DFT results

SiS2-type beryllium chloride by r2SCAN0 → atomic volume 23.7 Å^3/atom [experimental value: volume = 22.58 Å³/atom (diffraction)]
Li2Mn2Hg13O3 [P2/m] by DFT-r2SCAN → atomic volume 20.9 Å^3/atom